{"compound": "monoclinic AlBN2", "space_group": "Pm, #6", "system": "under biaxial strain of +1.2% in the (100) plane", "method": "rev-vdW-DF2", "calculated band gap [eV]": 1.6}
{"compound": "trigonal CsLiGeF6", "space_group": "P312, #149", "system": "under biaxial strain of -1.5% in the (0001) plane", "method": "r2SCAN+rVV10", "calculated band gap [eV]": 7.1}
{"compound": "rhombohedral ordered Mg0.2Cd0.8Se0.4Te0.6", "space_group": "R3m, #160", "method": "PET-OMat-S (machine-learned potential)", "elastic constant C44 [GPa]": 11.48, "Poisson's ratio (Hill average)": 0.340, "longitudinal speed of sound in a polycrystal [km/s]": 3.312, "transverse speed of sound in a polycrystal [km/s]": 1.630, "elastic Debye temperature [K]": 169.3}
{"compound": "trigonal ordered Zr0.5Hf0.5NbN2", "space_group": "P3m1, #156", "method": "DFT (r2SCAN)", "density of states within about 0.2 eV of the Fermi level [states/eV per atom]": 0.262}
{"compound": "trigonal TaSnS2Se2", "space_group": "P3m1, #156", "method": "HSE06+D3(BJ)", "density of states within about 0.2 eV of the Fermi level [states/eV per atom]": 0.391}
{"compound": "C54 TiSi2", "space_group": "Fddd", "system": "+2.4% uniaxial strain along [001], other dimensions held", "method": "DFT-PBEsol", "electron-phonon coupling constant λ": 0.281, "electrons' mean free path at 300 K [nm]": 11.15}
{"compound": "Sn4PN7", "space_group": "R3", "method": "DFT-PBEsol", "volume [Å³/atom]": 12}
{"compound": "NbIrLi", "space_group": "P-62m", "method": "DFT-PBEsol", "shear modulus (Hill average) [GPa]": 56.18, "Young's modulus (Hill average) [GPa]": 152.6, "elastic constant C11 [GPa]": 271.7, "elastic constant C12 [GPa]": 137.7, "elastic constant C13 [GPa]": 118.5, "elastic constant C33 [GPa]": 320.5}
{"compound": "rhombohedral Ca4As2HI", "space_group": "R-3m, #166", "method": "HISS", "calculated smallest direct gap [eV]": 2.814}
{"compound": "tetragonal BaMnGe", "space_group": "P4/nmm, #129", "system": "under 2 GPa pressure", "method": "DFT (r2SCAN)", "remark": "doubtful: it relaxed to a cell whose proportions differ from the given one's by over 8%", "volume [Å³/atom]": 29, "experimental value": "BaMnGe (P4/nmm) at ambient pressure: volume 26.93 Å³/atom (diffraction)"}
{"compound": "SiSn", "space_group": "Cm", "system": "at 1.5 GPa", "method": "DFT (r2SCAN)", "lowest optical phonon at the zone centre (negative if imaginary) [cm⁻¹]": 48.14}
{"compound": "cubic AuZnGe", "space_group": "F-43m, #216", "method": "SevenNet-l3i5 (machine-learned potential)", "remark": "without LO-TO splitting", "highest zone-center phonon [cm-1]": 125}
{"compound": "Cu2ZrS3", "space_group": "C2/m", "method": "SG4", "volume [Å³/atom]": 18}
{"compound": "NaCl-type indium phosphide", "method": "DFT (LDA)", "shear modulus (Hill average) [GPa]": 31.11, "Young's modulus (Hill average) [GPa]": 83.56, "elastic constant C11 [GPa]": 143.5, "elastic constant C12 [GPa]": 61.44, "elastic constant C44 [GPa]": 25.82, "highest zone-centre vibration of the computed cell [cm⁻¹]": 273.4, "experimental value": "InP (F-43m): shear modulus 34 GPa, Young's modulus 89 GPa"}
{"compound": "orthorhombic In3BP2Sb2", "space_group": "Pmm2, #25", "method": "DFT-PBEsol", "lowest optical phonon at the zone centre (negative if imaginary) [cm⁻¹]": -52.36}
{"compound": "trigonal Mo3AlCN", "space_group": "P-3m1, #164", "system": "using the Ti3AlCN cell parameters", "method": "HISS", "calculated band gap [eV]": 0.0}
{"compound": "Ba2GaNbO6", "space_group": "Fm-3m", "system": "-3% biaxial strain in the (111) plane", "method": "optB88-vdW", "volume [Å³/atom]": 13}
{"compound": "tetragonal magnesium boron nitride (Mg3BN3)", "space_group": "P4/mmm, #123", "method": "optB88-vdW", "remark": "doubtful: the gap is so narrow that the bands may be inverted", "hole mass (harmonic mean over directions) [m_e]": 0.823}
{"compound": "rhombohedral Ca3Al2Te6", "space_group": "R3, #146", "method": "DFT-PBEsol", "remark": "doubtful", "mean electronic relative permittivity": 7.410, "long-wavelength refractive index (mean over directions)": 2.722}
{"compound": "rhombohedral ordered In0.25Ga0.25Al0.5N", "space_group": "R3m, #160", "system": "under biaxial strain of -2.4% in the (0001) plane", "method": "hybrid DFT (HSE06)", "calculated smallest direct gap [eV]": 2.062}
{"compound": "La2CuSbS5", "space_group": "Ima2", "method": "DFT (r2SCAN)", "lowest optical phonon at the zone centre (negative if imaginary) [cm⁻¹]": 22.48}
{"compound": "tetragonal VRuCu2", "space_group": "P4/mmm, #123", "method": "HISS", "calculated band gap [eV]": 0.0}
{"compound": "tetragonal CaHfCu2", "space_group": "P4/mmm, #123", "method": "DFT (r2SCAN)", "resistivity at 300 K [μΩ cm]": 29}
{"compound": "orthorhombic ordered Cs0.5Rb0.5I0.5Br0.5", "space_group": "Imm2, #44", "method": "DFT (r2SCAN)", "volume [Å³/atom]": 50}
{"compound": "cubic MgInGa4S8", "space_group": "F-43m, #216", "system": "[111] axis strained uniaxially by -3%", "method": "DFT (r2SCAN)", "remark": "without LO-TO splitting", "highest zone-center phonon [cm-1]": 390}
{"compound": "cubic ordered Ta0.5Nb0.5W", "space_group": "Fm-3m, #225", "method": "hybrid DFT (HSE06)", "volume [Å³/atom]": 17}
{"compound": "tetragonal AuIn2", "space_group": "P4/mmm, #123", "method": "DFT-PBEsol", "resistivity at 300 K [μΩ cm]": 16, "experimental value": "AuIn2 (Fm-3m): resistivity 6.3 μΩ cm (273 K)"}
{"compound": "BaPtGa", "space_group": "P-6m2", "method": "BLYP", "density of states within about 0.2 eV of the Fermi level [states/eV per atom]": 0.758, "mean Fermi velocity [10⁵ m/s]": 4.400, "shear modulus (Hill average) [GPa]": 11.99, "Young's modulus (Hill average) [GPa]": 33.26, "elastic constant C11 [GPa]": 74.04, "elastic constant C12 [GPa]": 57.81}
{"compound": "orthorhombic W2CSi", "space_group": "Imm2, #44", "method": "DFT-PBEsol", "Poisson's ratio (Hill average)": 0.270, "longitudinal speed of sound in a polycrystal [km/s]": 5.577, "transverse speed of sound in a polycrystal [km/s]": 3.130, "elastic Debye temperature [K]": 446.2}
{"compound": "tetragonal PbLaS2F", "space_group": "P4/nmm, #129", "method": "DFT-PBEsol", "remark": "doubtful: the cell is unstable against strain in DFT", "elastic constant C11 [GPa]": 104.5, "elastic constant C12 [GPa]": 46.30, "elastic constant C13 [GPa]": 41.86, "elastic constant C33 [GPa]": 80.28, "elastic constant C44 [GPa]": -14.61}
{"compound": "trigonal RbLiGeF6", "space_group": "P312, #149", "system": "+1.2% [0001]/[1-100] shear strain", "method": "DFT (r2SCAN)", "lowest optical phonon at the zone centre (negative if imaginary) [cm⁻¹]": 64.09, "mean electronic relative permittivity": 1.866, "long-wavelength refractive index (mean over directions)": 1.366}
{"compound": "10H-SiC", "space_group": "P3m1", "system": "at 16 GPa", "method": "DFT-PBEsol", "remark": "without LO-TO splitting", "highest zone-center phonon [cm-1]": 1008, "experimental value": "SiC (3C (zinc blende), F-43m) at ambient pressure: highest zone-centre phonon 797.5 cm⁻¹ (292 K, FTIR reflectance)"}